At the PBE level, PtAgCu4 in #8 shows a N(E) within ~0.2 eV of E_F of 0.321 states/eV per atom. According to PBEsol, LaIrGe3 in #107 has a N(E) within ~0.2 eV of E_F of 0.293 states/eV per atom, a Drude plasma energy ħω_p averaged over directions of 3.731 eV, a ħω_p,ab of 3.571 eV, an ω_p ∥ c of 4.032 eV, a bulk resistivity × MFP, directional mean of 21.58 10⁻¹⁶ Ω m² and an in-plane ρλ product of 24.19 10⁻¹⁶ Ω m². At the LDA level, CsCl-type PdAl (P = 20 GPa) shows a N(E) within ~0.2 eV of E_F of 0.298 states/eV per atom and an average Fermi velocity of 10.13 10⁵ m/s. According to PBEsol+SOC, a sheet of MoSSe (on the lattice of ZrSSe) (remark: doubtful) has a N(E) within ~0.2 eV of E_F of 0.882 states/eV per atom. At the PBEsol level, a 2D sheet of TaSnS4 (remark: doubtful) shows a N(E) within ~0.2 eV of E_F of 0.213 states/eV per atom. At the PBEsol level, AgLiH2O2 in #6 (P = 4 GPa) shows a N(E) within ~0.2 eV of E_F of 0.044 states/eV per atom. At the WC level, MgAuF3 in #221 shows a N(E) within ~0.2 eV of E_F of 0.579 states/eV per atom, a G_H of 36.26 GPa, an E_VRH of 96.30 GPa, an elastic stiffness c11 of 155.9 GPa, an elastic stiffness c12 of 61.94 GPa and an elastic stiffness c44 of 30.46 GPa. According to PBEsol, Ba2FeNbO6 (barium iron niobate) in #123 (uniaxial strain ε = +1.2% along [001]) (remark: not the ground state) has a N(E) within ~0.2 eV of E_F of 0.252 states/eV per atom, a spin polarisation in the vicinity of the Fermi level of -45.17 %, a maximum atom-resolved spin moment of 3.091 μB, an energy relative to the unstrained structure of 0.738 meV/atom and a tension-positive uniaxial stress of 1.492 GPa. According to LDA, MoMnP2Br2 in #187 (fixed MoReP2Br2 cell) has a N(E) within ~0.2 eV of E_F of 0.935 states/eV per atom, a spin polarisation in the vicinity of the Fermi level of 2.48 % and a maximum atom-resolved spin moment of 0.225 μB. According to r²SCAN, MoGeSi in Cmmm has a N(E) within ~0.2 eV of E_F of 0.098 states/eV per atom. At the PBEsol level, L10 NiFe in P4/mmm (+1% uniaxial strain along [001]) shows a N(E) within ~0.2 eV of E_F of 0.623 states/eV per atom, an average Fermi velocity of 4.504 10⁵ m/s, a spin polarisation in the vicinity of the Fermi level of -32.72 %, a maximum atom-resolved spin moment of 2.551 μB, an energy relative to the unstrained structure of 0.727 meV/atom and a tension-positive uniaxial stress of 2.023 GPa. In the lab, unstrained NiFe (alloy, Fm-3m) shows an ordered moment of 2.6 μB (for Fe, neutron diffuse scattering). According to PBE, NiAuSn2 in #164 has a N(E) within ~0.2 eV of E_F of 0.473 states/eV per atom and an average Fermi velocity of 7.125 10⁵ m/s. According to PBE, NiAs-type PtSb in #194 has a N(E) within ~0.2 eV of E_F of 0.486 states/eV per atom and an average Fermi velocity of 7.438 10⁵ m/s. According to PBEsol, CdO in Fm-3m (at 12 GPa) (remark: doubtful) has a N(E) within ~0.2 eV of E_F of 0.036 states/eV per atom. According to PBE, Co3PdGe4 in #6 has a N(E) within ~0.2 eV of E_F of 0.522 states/eV per atom. At the LDA level, Co2NiSi6 in #164 (P = 8 GPa) shows a N(E) within ~0.2 eV of E_F of 0.211 states/eV per atom. According to LDA, Hf4Zr3Mn in #25 (shear strain of +3.38% between the [001] and [010] directions) has a N(E) within ~0.2 eV of E_F of 1.073 states/eV per atom, a spin polarisation in the vicinity of the Fermi level of 4.19 % and a maximum atom-resolved spin moment of 3.069 μB. At the PBE level, LiHg6Cd in #123 shows a N(E) within ~0.2 eV of E_F of 0.311 states/eV per atom. According to PBE, In4O4SSe in #47 (+2% (001) biaxial strain) (remark: doubtful) has a N(E) within ~0.2 eV of E_F of 0.030 states/eV per atom. According to PBE, ZrTaNb2N4 in P3m1 (-1.2% biaxial strain in the (0001) plane) has a N(E) within ~0.2 eV of E_F of 0.198 states/eV per atom. According to WC, Au (gold) in #229 has a N(E) within ~0.2 eV of E_F of 0.274 states/eV per atom and an average Fermi velocity of 14.41 10⁵ m/s. According to PBE, MgCu2 in P6/mmm (on the lattice of LaCu2) has a N(E) within ~0.2 eV of E_F of 0.378 states/eV per atom and an average Fermi velocity of 9.368 10⁵ m/s. At the PBE level, Ga2AlC2 in #139 shows a N(E) within ~0.2 eV of E_F of 0.338 states/eV per atom. At the PBE level, ordered W0.5Mo0.5N in #25 (-3% (100) biaxial strain) (remark: doubtful: the k-mesh, or the interpolation on it, may be too coarse) shows a N(E) within ~0.2 eV of E_F of 0.521 states/eV per atom.